Calculated properties

Q: What does WC give for a substitutional antimony atom in a sheet of P (12.5% Sb substitution) (remark: doubtful)?
A: The ionization energy is 5.83 eV.

Task: estimate the r2SCAN result for the (112̄0) surface of R8 Sn (No. 148) (hydrogen-terminated film, 7.0 Å thick).
Answer: ionization energy 4.87 eV

Task: estimate the PBEsol result for a sheet of MoS2.
Answer: ionization energy 5.94 eV

Task: estimate the PBE result for the (100) surface of GaSc₅N₆ (No. 12) (film thickness 6.8 Å).
Answer: ionization energy 3.45 eV

Task: estimate the LDA result for a 2D sheet of Ga₂SeS (No. 156) (4-layer) (remark: doubtful).
Answer: ionization energy 5.96 eV

Q: What does WC give for the (110) surface of zinc-blende SiGe (hydrogen-terminated film, 9.9 Å thick)?
A: The ionization energy is 4.50 eV.

Task: estimate the PBE result for the (100) surface of columbite-type SnO₂ (film thickness 9.6 Å).
Answer: ionization energy 7.90 eV
Experiment gives SnO2 (P42/mnm) an ionisation energy of 7.9 eV (valence band maximum relative to vacuum).

Task: estimate the LDA+U result for a 2D sheet of CdCl2-type CoCl₂ (No. 166) (2-layer).
Answer: ionization energy 7.01 eV

Task: estimate the HSE06@PBE result for a 2D sheet of W₂SeTe₃ (No. 12) (2-layer).
Answer: ionization energy 4.65 eV

Q: What does PBEsol give for the (110) surface of SnSiGe2 (I-42d) (8.3 Å film, hydrogen-capped)?
A: The ionization energy is 4.56 eV.

Q: What does PBE+D3(BJ) give for a 2D sheet of Zr₃HfSe₈ (No. 164) (3-layer)?
A: The ionization energy is 5.47 eV.

Task: estimate the PBEsol result for the (112̄0) surface of Al₃Ga₂P₄As (No. 160) (film thickness 7.8 Å).
Answer: ionization energy 5.51 eV

Task: estimate the SCAN result for the (010) surface of In2AlP2As (Cm) (4.1 Å film).
Answer: ionization energy 5.72 eV

Q: What does HSE06@PBE give for the (11-20) surface of Al2O3 (R-3) (7.2 Å film)?
A: The ionization energy is 8.59 eV.

Task: estimate the PBE0@PBE result for a 2D sheet of Ga₂Al₄Se₅S.
Answer: ionization energy 6.81 eV

Task: estimate the r2SCAN result for the (100) surface of SiO₂ (No. 141) (film thickness 7.0 Å).
Answer: ionization energy 7.45 eV
Measurements on SiO2 (amorphous) find an ionisation energy of 9.4 eV.

Q: What does PBE give for the (11-20) surface of CuInSe2 (R3m) (4.2 Å film)?
A: The ionization energy is 5.28 eV.
When CuInSe2 (I-42d) is measured, the ionisation energy is 5.65 eV (single crystal, (011) face, photoelectron spectroscopy).

Task: estimate the r²SCAN+D3(BJ)-ATM result for the (11-20) surface of ferroelectric LiTaO3 (R3c) (7.8 Å film).
Answer: ionization energy 7.34 eV

Task: estimate the HSE06 result for the (110) surface of zinc-blende CdTe (No. 216) (film thickness 7.0 Å).
Answer: ionization energy 5.79 eV
Experiment gives the (110) surface of CdTe (F-43m) an ionisation energy of 5.8 eV ((110) face).

Task: estimate the HSE06 result for the (110) surface of AlSb (F-43m) (13.1 Å film).
Answer: ionization energy 5.27 eV
In experiments on it, the ionisation energy is 5.22 eV (single crystal, (110) face, 2e+17 carriers per cm³, 300 K, p-type, photoemission threshold).

Task: estimate the PBEsol result for the (010) surface of Sn₂Pb₃S₅ (No. 12) (film thickness 8.4 Å).
Answer: ionization energy 4.57 eV

Task: estimate the r²SCAN+rVV10 result for the (112̄0) surface of Zr₂HfS₆ (No. 164) (film thickness 9.4 Å).
Answer: ionization energy 5.42 eV

Q: What does r²SCAN+rVV10 give for a 2D sheet of 3R-WS₂ (3-layer) (remark: doubtful)?
A: The ionization energy is 5.19 eV.
Experimentally, WS2 (R3m) has an ionisation energy of 5.74 eV (film, 1 layer).

Task: estimate the PBE result for the (101̄0) surface of HfSiC₂ (No. 186) (film thickness 5.8 Å).
Answer: ionization energy 4.72 eV